Calculations on C3H20N4Se10 (#42) with r2SCAN+rVV10 yield an average volume per atom of 15.3 Å³/atom. Calculations on MnY2S4 (#36) (spins alternating (001) planes) with r2SCAN yield a theoretical minimum direct band gap of 0.842 eV. Calculations on NiTe2 (#205) (on the lattice of PdTe2) with r2SCAN yield an incompressibility of 36 GPa. In experiments on unstrained NiTe2 (P-3m1), the bulk modulus is 53.3 GPa (synchrotron powder XRD at room temperature). With HSE06, we obtain for Cs2NaVClF5 (I4mm) (spins alternating (001) planes) a max. atomic spin moment ms of 1.866 μB.